Calculations on GeSi2O6 (C222) (-1% biaxial strain in the (100) plane) with rigid-ion Morse (force field) yield a cell volume per atom of 14.7 Å³/atom.
Calculations on InGe2SbTe5 (P3m1) with rVV10 yield a cell volume per atom of 31.0 Å³/atom.
Calculations on D019 V3Sn (P63/mmc) with PBEsol yield a cell volume per atom of 15.0 Å³/atom. In experiments on it, the volume is 15.99 Å³/atom (diffraction).
With PBE+D3(BJ), we obtain for ZrPtS4 (P2/m) (+2.4% uniaxial strain along [010]) a cell volume per atom of 19.8 Å³/atom.
With PBE, we obtain for CdZnSnO4 (Pmma) a cell volume per atom of 13.4 Å³/atom.
Calculations on TaHfSr$_2$O$_6$ (No. 87) with SevenNet-0 (machine-learned potential) yield a cell volume per atom of 13.7 Å³/atom.
Calculations on MgZnO2 (P3m1) with PBE yield a cell volume per atom of 12.3 Å³/atom.
Calculations on paraelectric lithium niobate (+0.5% biaxial strain in the (0001) plane) with SevenNet-0 (machine-learned potential) yield a cell volume per atom of 11.2 Å³/atom. Experimentally, unstrained LiNbO3 (R-3c) has a volume of 10.29 Å³/atom (diffraction).
Calculations on Cu$_3$NiCo$_2$ (No. 164) with MACE-MPA-0 (machine-learned potential) yield a cell volume per atom of 11.4 Å³/atom.
Calculations on CoZrGe$_2$ (No. 26) with PBEsol yield a cell volume per atom of 15.8 Å³/atom.
With MACE-MPA-0 (machine-learned potential), we obtain for In$_5$N$_2$P$_3$ (No. 44) a cell volume per atom of 21.7 Å³/atom.
Calculations on lithium formate monohydrate (LiCH$_3$O$_3$) with PET-OMat-S+D3(BJ) (machine-learned potential) yield a cell volume per atom of 9.5 Å³/atom.
Calculations on Al$_2$NP (No. 187) (at 4 GPa) with LDA yield a cell volume per atom of 15.0 Å³/atom.
With CHGNet 0.3.0 (machine-learned potential), we obtain for BaZnOS (barium zinc oxysulfide) (No. 63) (+2.4% biaxial strain in the (100) plane) a cell volume per atom of 20.8 Å³/atom. Measurements on unstrained BaZnOS (Cmcm) find a volume of 19.47 Å³/atom (240 K, diffraction).
Calculations on SrTiO$_3$ (strontium titanate) (No. 99) with PBEsol yield a cell volume per atom of 11.8 Å³/atom. Experimentally, SrTiO3 (Pm-3m) has a volume of 11.85 Å³/atom (diffraction).
Calculations on Mo$_3$NbS$_8$ (No. 187) (-0.75% uniaxial strain along [0001]) with PBE+D3(BJ) yield a cell volume per atom of 17.4 Å³/atom.